{"formula": "HgSbSe2", "sg": "R-3m", "xc": "DFT (PBEsol)", "formation energy from the elements [eV per atom]": -0.16}
{"formula": "Si2Sr", "sg": "I4/mmm", "xc": "optB88-vdW", "volume per atom [Å^3/atom]": 28.6, "lab value": "Si2Sr (P4332): volume = 23.04 Å³/atom (diffraction)"}
{"formula": "B5N2As3", "sg": "Imm2", "case": "at 12 GPa", "xc": "PET-OMat-S (machine-learned potential)", "volume per atom [Å^3/atom]": 9.8}
{"formula": "H4Li4O10SSe", "sg": "P1", "xc": "DFT (PBEsol)", "a-axis lattice constant [Å]": 4.854, "unit cell dimension b [Å]": 5.543, "unit-cell edge length c [Å]": 8.313, "calculated density [g/cm3]": 2.349, "average nearest-neighbor distance [Å]": 1.470, "shortest bond length from Li to its first coordination sphere [Å]": 1.917}
{"formula": "Mg4TeO7", "sg": "F-43m", "case": "-1.2% biaxial strain in the (001) plane", "xc": "PET-OMat-S (machine-learned potential)", "volume per atom [Å^3/atom]": 13.5}
{"formula": "B2 MnNi", "sg": "Pm-3m", "xc": "SevenNet-l3i5 (machine-learned potential)", "remark": "not the ground state", "volume per atom [Å^3/atom]": 12.4, "lab value": "volume = 13.23 Å³/atom (diffraction)"}
{"formula": "C54 Si2Ti", "sg": "Fddd", "case": "-1% uniaxial strain parallel to [010]", "xc": "DFT (PBEsol)", "calculated band gap [eV]": 0.00, "lab value": "unstrained Si2Ti (Fddd): band gap = 0 eV (a metal, no gap)"}
{"formula": "AsKMg", "sg": "P4/nmm", "xc": "PBEsol+D3(BJ)", "electron effective mass m* [m0]": 0.15}
{"formula": "ClFNa6O8S2", "sg": "Fm-3m", "xc": "DFT (PBEsol)", "formation energy from the elements [eV per atom]": -1.98}
{"formula": "NbC", "sg": "P63/mmc", "xc": "optB88-vdW", "average DOS within approximately ±0.2 eV of the Fermi level [states/eV per atom]": 0.454}
{"formula": "Hf2SiGe", "sg": "Pmmm", "case": "on the lattice of Ti2SiGe", "xc": "MACE-MPA-0 (machine-learned potential)", "lowest zone-center optical phonon frequency (negative if imaginary) [cm-1]": 47.93}
{"formula": "Ga2Ge2O5", "sg": "P-3m1", "case": "at p = 0.5 GPa", "xc": "DFT-LDA", "calculated band gap [eV]": 0.67}